DFT-PBEsol gives InGe2NbO6 (No. 123) a V/N of 13.1 A^3/atom.
DFT-PBE predicts that TlAsF6 (R-3) (remark: doubtful) has a V/N of 19.4 A^3/atom.
GFN1-xTB (tight binding) predicts that 4H-Ge (+3% (10-10) biaxial strain) has a strain energy per atom of 16.49 meV/atom and a mean in-plane normal stress in the tension-positive convention of 3.459 GPa.
PET-OMat-S (machine-learned potential) predicts that Hf2Ti2C3N (No. 166) has an incompressibility of 236 GPa.
revPBE gives half-Heusler LiMgP (F-43m) a hole effective mass (harmonic mean over directions) of 0.393 m_0.
DFT-PBEsol predicts that Fe3P (No. 82) (uniaxial strain ∥ [001]: +0.5%) has a magnetic moment of 1.30 μB/atom. As measured, Fe3P (I-4) has a net moment of 1.38 μB/atom (extrapolated to 0 K, from the saturation magnetisation, on bulk and powder samples).
BLYP gives Li2AgBr3 (No. 12) a ΔE_f of -1.41 eV per atom.
DFT-PBEsol predicts that MnNi (No. 38) (uniaxial strain ∥ [010]: +2%) (remark: doubtful: the average over energy may be far from the value at the Fermi level itself, and can even change the other way) has a near-Fermi-level density of states (DOS, window half-width ≈ 0.4 eV) of 1.253 states/eV per atom.